SmNiRuGe₂ (I4̄m2, tetragonal), at 1.5 GPa / DFT (PBEsol) / net moment 1.16 μB/atom
Cd₂SeO (P4̄m2, tetragonal) / HISS / mean electron mass 0.14 m_e
Zr₂TiS₃Se₃ (R3, rhombohedral), -1% uniaxial strain along [11-20] / HSE06+D3 / mean transverse strain 0.150 %
Mn₆ZnSnN₂ (P4/mmm, tetragonal), +1% uniaxial strain along [100] / DFT (PBEsol) / net moment 0.61 μB/atom
W₂Si₃Ge (Amm2, orthorhombic), +1.2% uniaxial strain along [100] / PET-OMAD-S (machine-learned potential) / volume 13.9 Å³/atom
HCl (hydrogen chloride) (I4mm, tetragonal), at 1.5 GPa / hybrid DFT (HSE06) / computed smallest direct gap 6.858 eV
L12 VPd₃, -1% biaxial strain in the (001) plane / rSCAN (remark: doubtful: the cells may be in different spin or electronic states, so their differences needn't come from the stated change) / density of states within about 0.2 eV of the Fermi level 1.087 states/eV per atom / mean Fermi velocity 2.380 10⁵ m/s / spin polarisation near the Fermi level 77.75 % / largest spin moment on one atom 1.627 μB
Co₇Ru (I4/mmm, tetragonal) / DFT (r2SCAN) / computed band gap 0.00 eV
In₂Cu₂BiSb (P4̄m2, tetragonal), at 4 GPa / MS-B86bl / computed band gap 0.00 eV
InGa₃As₂P₂ (Pmm2, orthorhombic) / N12 / volume 22.4 Å³/atom
CdSnMg₂O₄ (Pmm2, orthorhombic) / DFT (r2SCAN) / mean electron mass 0.41 m_e
Zr₄Ir₄Si₃Ge (Pm, monoclinic) / DFT (r2SCAN) / volume 16.2 Å³/atom
SnRe₂S₅Te (P3m1, trigonal) / MS2 / computed band gap 0.00 eV
YTiBr₆ (Fm3̄m, cubic) / DFT (r2SCAN) / net moment 0.12 μB/atom
AgC4N3 (Ima2), at 6 GPa / DSH / computed band gap 5.10 eV
alpha-tantalum hemicarbide (P3̄m1, trigonal), -4.5% biaxial strain in the (10-10) plane / MACE-MPA-0 (machine-learned potential) / volume 13.1 Å³/atom; vs observed: unstrained Ta2C (P-3m1): volume 13.77 Å³/atom (293 K, diffraction)
ZrSc2Pt3Cd3 (Amm2) / DFT (r2SCAN) / computed band gap 0.00 eV
Lu₂S₃ (lutetium(III) sulfide) (R3̄m, rhombohedral) / PBEsol+D3 / mean electron mass 0.53 m_e
SbCl5 (P21/c), at 3 GPa / rVV10 / volume 23.7 Å³/atom; vs observed: SbCl5 (P21/c) at ambient pressure: volume 27.27 Å³/atom (diffraction)
Ba₆HfTi₃O₁₄ (Amm2, orthorhombic), on the lattice of Ba6HfZr3O14 / DFT (r2SCAN) / mean distance to the nearest neighbour 2.220 Å / mean distance from the Ti site to its 6 nearest neighbours 2.049 Å
AlB3N3As (Pm) / OFR2 (remark: doubtful: it includes the strain energy of another functional's geometry) / energy of formation -0.60 eV/atom
rhombohedral perovskite lanthanum chromium oxide / hybrid DFT (HSE06) / computed smallest direct gap 4.500 eV / largest spin moment on one atom 2.801 μB; vs observed: LaCrO3 (Pnma): band gap 3.21 eV (powder); LaCrO3 (perovskite, Pnma): ordered moment 2.8 μB (for Cr)
MgIrZn₂O₆ (R3, rhombohedral), at 15 GPa / MS1 / density of states within about 0.2 eV of the Fermi level 0.586 states/eV per atom
HfPo (Fm3̄m, cubic) / WC (remark: doubtful) / mean Fermi velocity 5.326 10⁵ m/s
RbNaCu₄Cl₄I₂ (Pm, monoclinic) / hybrid DFT (HSE06) / mean electron mass 0.37 m_e
ZrGe2 (P6222) / rev-vdW-DF2 / density of states within about 0.2 eV of the Fermi level 0.432 states/eV per atom
GeAs₂O₇ (P6₃/m, hexagonal) / SevenNet-0+D3(BJ) (machine-learned potential) (remark: without LO-TO splitting) / top optical phonon 1016 cm-1
BSe (boron monoselenide) (R3̄m, rhombohedral) / RPA@r2SCAN / energy of formation -0.29 eV/atom
YFe₂C₂ (I4/mmm, tetragonal), on the lattice of LaFe2C2 / HISS / computed band gap 0.00 eV
CSn₄ (I4₁/amd, tetragonal) / vdW-DF3-opt2 (remark: doubtful) / density of states within about 0.2 eV of the Fermi level 0.307 states/eV per atom
Fe₅NiPt₆ (Immm, orthorhombic) / DFT (PBEsol) (remark: not the ground state) / density of states within about 0.4 eV of the Fermi level 0.849 states/eV per atom / spin polarisation near the Fermi level -34.09 % / largest spin moment on one atom 3.008 μB
Mn₅Pd (Amm2, orthorhombic) / DFT (PBEsol) / computed band gap 0.00 eV